formula; symmetry; functional; mean atomic volume [Å3/atom]; experiment
Ca2Ni4ZnSn3; P-4m2; DFT-r2SCAN; 18.9; -
Rh4Ir3Zn; C2/m; DFT-r2SCAN; 13.8; -
RaAg6F12; R-3m; DFT-r2SCAN; 14.8; -
C11H8AuCl2N; Cc; r2SCAN+rVV10; 11.2; volume 11.93 Å³/atom (293 K, diffraction)
Ca2Mg5Zn5; Pmmm; DFT-r2SCAN; 21.0; -
La6CBi3; P21/c; r2SCAN+rVV10; 32.8; -
Zr2ZnC; R-3m; DFT-r2SCAN; 16.7; -
ScTaRu2; Pmma; DFT-r2SCAN; 16.0; -